Calculated properties

tetragonal AgCu2O12Pb2V3 in I41/acd; r2SCAN+U (remark: the magnetic order is undecided); largest local moment: 0.75 μ_B; magnetic polarization J: 0.09 T; energy change from FM to the most stable non-FM ordering: 0.0 meV per magnetic atom
VO in P63/mmc; r²SCAN; largest local moment: 1.97 μ_B; magnetic polarization J: 0.00 T; energy change from FM to the most stable non-FM ordering: -500 meV per magnetic atom
orthorhombic MnNi2Al3 intermetallic in Cmmm; r²SCAN (remark: the magnetic order is undecided); largest local moment: 3.07 μ_B; magnetic polarization J: 0.53 T; magnitude of the spin polarisation of the Fermi-level density of states: 28 %; energy change from FM to the most stable non-FM ordering: 1 meV per magnetic atom
tetragonal vanadium molybdenum oxide V2MoO6 in P42/mnm; r²SCAN; largest local moment: 1.22 μ_B; magnetic polarization J: 0.50 T; energy change from FM to the most stable non-FM ordering: 30 meV per magnetic atom
tetragonal gadolinium copper oxide in I4/mmm; r2SCAN+U; largest local moment: 6.85 μ_B; magnetic polarization J: 0.00 T; energy change from FM to the most stable non-FM ordering: -59 meV per magnetic atom
TaVCS2 in Pnma; r²SCAN (remark: the magnetic order is undecided); largest local moment: 0.21 μ_B; magnetic polarization J: 0.00 T; magnitude of the spin polarisation of the Fermi-level density of states: 0.00 %; energy change from FM to the most stable non-FM ordering: -1 meV per magnetic atom
tetragonal lithium titanium oxide Li3Ti4O8 in P-4m2; r²SCAN (remark: the magnetic order is undecided); largest local moment: 0.31 μ_B; magnetic polarization J: 0.01 T; magnitude of the spin polarisation of the Fermi-level density of states: 1 %
Mg2Fe3GeSi2N8 in P1; r²SCAN; largest local moment: 3.40 μ_B; magnetic polarization J: 0.26 T; magnitude of the spin polarisation of the Fermi-level density of states: 100 %; energy change from FM to the most stable non-FM ordering: -233 meV per magnetic atom
monoclinic cerium(III) vanadium(III) oxide in P21/m; r2SCAN+U (remark: the magnetic order is undecided); largest local moment: 1.68 μ_B; magnetic polarization J: 0.09 T; magnitude of the spin polarisation of the Fermi-level density of states: 26 %; energy change from FM to the most stable non-FM ordering: -2 meV per magnetic atom
orthorhombic gadolinium ruthenium zinc boride GdRuZnB6 in Pbam; r²SCAN (remark: the magnetic order is undecided); largest local moment: 6.93 μ_B; magnetic polarization J: 0.00 T; energy change from FM to the most stable non-FM ordering: 0.0 meV per magnetic atom
orthorhombic GdMnCu4 intermetallic in Cmmm; r²SCAN (remark: the magnetic order is undecided); largest local moment: 7.14 μ_B; magnetic polarization J: 0.00 T; magnitude of the spin polarisation of the Fermi-level density of states: 0.00 %; energy change from FM to the most stable non-FM ordering: -87 meV per magnetic atom
tetragonal rhenium aluminum silicide Re2Al3Si in P4mm; r²SCAN; largest local moment: 0.31 μ_B; magnetic polarization J: 0.09 T; magnitude of the spin polarisation of the Fermi-level density of states: 62 %; energy change from FM to the most stable non-FM ordering: 8 meV per magnetic atom
rhombohedral strontium zinc tantalum oxide Sr2ZnTaO6 in R-3; r2SCAN+D3; largest local moment: 0.15 μ_B; magnetic polarization J: 0.09 T; magnitude of the spin polarisation of the Fermi-level density of states: 77 %; energy change from FM to the most stable non-FM ordering: 17 meV per magnetic atom
triclinic Fe3Mg2N8Si3 in P1; r²SCAN; largest local moment: 3.38 μ_B; magnetic polarization J: 0.27 T; magnitude of the spin polarisation of the Fermi-level density of states: 100 %; energy change from FM to the most stable non-FM ordering: -242 meV per magnetic atom
FeSc3O6 in Ia-3; r2SCAN+U; largest local moment: 4.05 μ_B; magnetic polarization J: 0.00 T; energy change from FM to the most stable non-FM ordering: -4.3 meV per magnetic atom
orthorhombic gadolinium tantalum oxide GdTaO3 in Ima2; r²SCAN; largest local moment: 6.84 μ_B; magnetic polarization J: 0.00 T; energy change from FM to the most stable non-FM ordering: -4.3 meV per magnetic atom
rhombohedral calcium copper vanadium oxide CaCu3V4O12 in R-3; r2SCAN+U; largest local moment: 0.77 μ_B; magnetic polarization J: 0.06 T; magnitude of the spin polarisation of the Fermi-level density of states: 100 %
monoclinic AlB2O6Ti in C2/c; r2SCAN+U (remark: the magnetic order is undecided); largest local moment: 0.74 μ_B; magnetic polarization J: 0.15 T; energy change from FM to the most stable non-FM ordering: 0.0 meV per magnetic atom
monoclinic strontium actinium molybdenum oxide SrAc2MoO6 in P21/c; r2SCAN+U; largest local moment: 1.12 μ_B; magnetic polarization J: 0.00 T; energy change from FM to the most stable non-FM ordering: -2 meV per magnetic atom
hexagonal HfZn2 intermetallic in P63/mmc; GGA-PBEsol (remark: the magnetic order is undecided); largest local moment: 0.18 μ_B; magnetic polarization J: 0.00 T; magnitude of the spin polarisation of the Fermi-level density of states: 0.00 %; energy change from FM to the most stable non-FM ordering: -1 meV per magnetic atom
FeO in P42/mmc; r2SCAN+U; largest local moment: 3.40 μ_B; magnetic polarization J: 0.00 T; energy change from FM to the most stable non-FM ordering: -75 meV per magnetic atom; vs observed: FeO (Fm-3m): ordered moment 4.03 μB (for Fe, for the composition Fe₀.₉₉O, at 8 K, by neutron diffraction, on a powder)
hexagonal zinc vanadium nitride ZnV4N3 in P-6m2; r²SCAN; largest local moment: 0.55 μ_B; magnetic polarization J: 0.00 T; magnitude of the spin polarisation of the Fermi-level density of states: 0.00 %; energy change from FM to the most stable non-FM ordering: -13 meV per magnetic atom
monoclinic zinc manganese fluoride Zn2MnF6 in C2/m; r2SCANh (remark: the magnetic order is undecided); largest local moment: 4.26 μ_B; magnetic polarization J: 0.00 T
triclinic calcium manganese oxide CaMn4O5 in P-1; r2SCAN+U; largest local moment: 4.22 μ_B; magnetic polarization J: 0.00 T; energy change from FM to the most stable non-FM ordering: -49 meV per magnetic atom